Q: What does DFT (LDA) give for Li2ScTa (space group Pmm2) (+1.5% uniaxial strain along [100], other dimensions held)?
A: The Fermi velocity averaged over the Fermi surface is 3.254 10⁵ m/s, the strain-induced change in total energy is 1.491 meV/atom and the σ$_{uniaxial}$ (tensile > 0) is 1.955 GPa.

Task: estimate the DFT-PBE result for the sodium tantalum niobium oxide Na$_{2}$TaNbO$_{6}$ (space group No. 146) (-0.75% biaxial strain in the (0001) plane).
Answer: a-axis length 5.342 Å, cell length c 15.98 Å, ρ 5.243 g/cm3, average nearest-neighbour interatomic distance 2.004 Å, min. Na–1NN distance 2.369 Å and d$_{max}$ from Na to its first coordination shell 2.517 Å

Q: What does PBE+U give for RbNi2F6 (space group C2/c)?
A: The volume is 15.1 A^3/atom.

Q: What does DFT-PBEsol give for GeO$_{8}$PbSiZr (space group No. 3)?
A: The hole conductivity effective mass (directional harmonic mean) is 1.296 m_0.

Q: What does DFT (LDA) give for HgS$_{3}$TeZn$_{3}$ (space group No. 8) (+1.5% uniaxial strain along [001], other dimensions held) (remark: doubtful: it includes the strain energy of another functional's geometry)?
A: The strain-induced change in total energy is 4.609 meV/atom.

Task: estimate the DFT-HSE06 result for MgZn2O3 (space group I-4m2) (-2.4% biaxial strain in the (001) plane).
Answer: calculated band-gap energy 3.16 eV
In experiments on MgZn2O3 (alloy, P63mc), the band gap is 3.99 eV (film, optical transmission).

Q: What does r²SCANh give for a 2D sheet of S$_{3}$Se$_{3}$Ti$_{2}$ (remark: doubtful: the step to a band edge, which was taken from another method's bands, may not hold here)?
A: The calculated band-gap energy is 0.86 eV.

Q: What does DFT-PBEsol give for the gold silver tin antimonide Au$_{2}$Ag$_{2}$SnSb (space group No. 25)?
A: The formation energy is 0.01 eV atom⁻¹.

Task: estimate the HSE06@PBE result for K2BiCPO7 (space group P21/m) (+4.5% uniaxial strain along [100], other dimensions held).
Answer: calculated E$_{g}$ (direct) 5.419 eV

Q: What does DFT-PBEsol give for AsIn$_{3}$Sb$_{2}$ (space group No. 44) (at 1 GPa)?
A: The a-axis length is 4.484 Å, the b is 13.45 Å, the cell length c is 6.320 Å, the ρ is 5.777 g/cm3, the average nearest-neighbour interatomic distance is 2.685 Å and the min. As–1NN distance is 2.623 Å.

Task: estimate the rev-vdW-DF2 result for HfS$_{3}$SeW (space group No. 156).
Answer: ρ 7.201 g/cm3, average nearest-neighbour interatomic distance 2.503 Å, a-axis length 3.456 Å, cell length c 11.98 Å and mean distance d$_{avg}$ of the 6 nearest atoms from the Hf site 2.514 Å

Q: What does PBE+D3(BJ) give for BiVC2 (space group P63mc) (-2.4% biaxial strain in the (0001) plane)?
A: The calculated E$_{g}$ (direct) is 0.650 eV.

Task: estimate the PET-OMat-S (machine-learned potential) result for Th2Cu (space group I4/mcm).
Answer: formation energy -0.08 eV atom⁻¹

Task: estimate the DFT (LDA) result for Ba$_{2}$InS$_{5}$Sb (space group No. 36) (on the lattice of Ba2InSbSe5).
Answer: calculated E$_{g}$ (direct) 1.492 eV

Task: estimate the DFT-PBE result for GeLi$_{2}$S$_{4}$Sr (space group No. 121) (+1.6% biaxial strain in the (001) plane, other dimensions held).
Answer: hole conductivity effective mass (directional harmonic mean) 0.754 m_0

Task: estimate the DFT-PBE result for GaAl2N3 (space group Cm) (Cm order with 39% unlike pairs) (remark: doubtful: it includes the strain energy of another functional's geometry).
Answer: relative energy vs. the Cm ordering with 44% heteroatomic pairs 1.399 meV/atom